Compound & Space group & Case & Theory & Remark & Result & measured \\
\hline
HfZrCGe & No. 187 & - & r2SCAN & - & a-axis length 3.316 Å; unit-cell parameter c 13.60 Å & - \\
Hf$_3$Ta$_2$Ge$_3$ & No. 193 & arsenic at the germanium position (As$_{\mathrm{Ge}}$), 1 in 12 & r2SCAN & - & a-axis length 7.853 Å; unit-cell parameter c 5.393 Å; average distance from the dopant site to its 11 nearest neighbors 2.863 Å; relative change in volume per atom -0.078 % & - \\
Zr$_4$NiZn$_3$ & No. 123 & - & r2SCAN & - & a-axis length 3.286 Å; unit-cell parameter c 13.21 Å; mass per unit volume 7.219 g/cc; ⟨d$_{NN}$⟩ 2.838 Å; minimum atomic pair distance r$_{min}$ 2.788 Å & - \\
Sr$_2$CaLaIr & No. 123 & - & r2SCAN & - & a-axis length 6.065 Å; unit-cell parameter c 5.506 Å & - \\
Zn$_2$Sn$_2$P$_3$Sb & No. 5 & - & r2SCAN & - & a-axis length 12.99 Å; b 5.816 Å; unit-cell parameter c 5.828 Å & - \\
Hf$_4$Ru$_7$Ge$_6$ & No. 229 & - & r2SCAN & - & a-axis length 8.104 Å & - \\
MgPbF$_6$ & No. 148 & bismuth at the lead position (Bi$_{\mathrm{Pb}}$), 1 in 4 & r2SCAN & - & a-axis length 5.197 Å; unit-cell parameter c 14.23 Å; average distance from the dopant site to its 6 nearest neighbors 2.132 Å; relative change in volume per atom 0.937 % & - \\
Cd$_4$Zn$_4$SSe$_7$ & No. 156 & - & r2SCAN & - & a-axis length 4.126 Å; unit-cell parameter c 27.44 Å & - \\
Hf$_2$NbTi$_2$C$_5$ & No. 166 & - & r2SCAN & - & a-axis length 3.179 Å; unit-cell parameter c 38.77 Å & - \\
Ag$_3$CuIn$_4$Te$_8$ & No. 81 & arsenic at the tellurium position (As$_{\mathrm{Te}}$) (next to 1 Ag, 1 Cu and 2 In), 1 in 16 & r2SCAN & - & a-axis length 6.370 Å; unit-cell parameter c 12.85 Å; average distance from the dopant site to its 4 nearest neighbors 2.538 Å; relative change in volume per atom -1.631 % & - \\
Tl$_2$Au$_4$S$_3$ & No. 59 & - & r2SCAN & - & a-axis length 7.577 Å; b 12.18 Å; unit-cell parameter c 4.803 Å & a = 7.507, b = 11.918, c = 4.688 Å (diffraction, on the paper's own axes) \\
Zr2ZnGa & Fmmm & - & PBEsol & doubtful: the k-mesh, or the interpolation on it, may be too coarse & a-axis length 6.021 Å; b 6.132 Å & - \\